| compound | symmetry | case | theory | remark | result | experiment |
|---|---|---|---|---|---|---|
| the reaction CH4* → CH3* + H* on Ni/Si-terminated NiSi(010) (axes b < a < c) | - | - | optB88-vdW//rev-vdW-DF2 | the same calculation in rev-vdW-DF2 missed its lab check | ETS − EIS, with the adsorbed reactant as initial state 1.32 eV; transition-state energy referenced to the vapour-phase reactant 1.16 eV | - |
| gaseous AlH2(OMe) | - | name: dihydrido(methoxo)aluminium | ωB97M-V//ωB97X-D3(BJ) | - | Al 3p AO contribution to the excess-electron MO (optimized anion) 67 %; Al 3s AO contribution to the excess-electron MO (optimized anion) 14 %; H 1s AO contribution to the excess-electron MO (optimized anion) 7 %; O 2p AO contribution to the excess-electron MO (optimized anion) 5 %; added-electron orbital character not attributable to occupied free-atom shells (geometry-optimized anion) 7 %; rms radius of the added electron's orbital at the anion equilibrium geometry 2.3 angstrom | - |
| LaNiBN | P4/nmm | - | r2SCAN meta-GGA | - | lattice parameter a 3.742 angstrom; c-axis lattice parameter 7.414 angstrom | a = 3.73, c = 7.64 Å (diffraction) |
| sulfur at the Σ19 (331)[1-10] symmetric tilt grain boundary in face-centered cubic copper | - | 1.11 nm² per solute atom | RPBE | only its sign in r2SCAN was checked against measurements | ΔW_sep per solute atom (Rice-Wang), solute at the most stable site of either fracture surface, negative for embrittlement -1.61 eV | - |